First-principles data

Ni2Au3CuSn6 (space group P-3m1), neutral Au-on-Sn antisite (site 3 of 3), 36-atom cell by HSE12s -> density of states within about 0.4 eV of the Fermi level 0.316 states/eV per atom
NiSi (space group #59) by DFT-HSE06 -> volume 11 Å³ per atom [observed: NiSi (Pnma): volume = 12.09 Å³/atom (diffraction)]
PuPb2 (space group I41/amd), neutral Pu interstitial, 24-atom cell by DFT-PBEsol -> density of states within about 0.4 eV of the Fermi level 2.394 states/eV per atom, spin polarisation near the Fermi level 76.54 %, net spin moment of the cell 50.61 μB, largest spin moment on one atom 5.284 μB
VMo3N4 (space group #187) by DFT-r2SCAN -> density 8.419 g/cm³, mean distance to the nearest neighbour 2.140 Å, lattice constant a 5.676 Å, lattice constant c 2.791 Å, mean distance from Mo to its 6 nearest neighbours 2.164 Å, mean distance from V to its 6 nearest neighbours 2.117 Å
LaSi, (001) film, about 12 Å thick by DFT-r2SCAN -> work function 3.2 eV
TiBi2, (101) film, ~9 Å thick, outermost Bi replaced by Sb by DFT-HSE06 -> work function 4.1 eV
A15 Cr3Ge, Zn at the Cr position (Zn_{Cr}), 1/24 substitution by OFR2 -> density of states within about 0.4 eV of the Fermi level 0.791 states/eV per atom
MgScIr2Ga2, (11-20) film, ~9 Å thick, outermost Ga replaced by In by TM -> work function 4.2 eV
CrAuSe4 (space group #10), Ta at the Cr position (Ta_{Cr}), 1/4 substitution by DFT-r2SCAN -> lattice constant a 5.205 Å, lattice constant b 3.700 Å, lattice constant c 7.221 Å, mean distance from the doped site to its 6 nearest neighbours 2.581 Å, change in volume per atom 2.230 %
Ba5CaMg4 (space group #123) by AM05 -> density of states within about 0.2 eV of the Fermi level 0.916 states/eV per atom
La2PoH4 (space group #166), neutral H vacancy defect (Vac_{H}) (6-fold site), supercell size: 49 atoms, reference: pure elements by r2SCAN+D3(BJ)-ATM -> defect formation energy 1.1 eV
Co2Ni3 (110) surface (space group #139), 3.4 Å slab by SevenNet-l3i5 (machine-learned potential) -> surface energy 2.0 J/m²